Computed values

Crystal & Symmetry & System & Functional & Calculated band gap [eV] & experiment \\
\hline
wolframite-type nickel(II) molybdate & - & uniaxial strain ∥ [010]: +1.6% & HSE06 & 3.16 & unstrained NiMoO4 (P2/c): band gap 1.7 eV (polycrystal, 295 K, optical reflectance edge) \\
Fe6CoNi3 & P4mm & - & PBEsol & 0.00 & - \\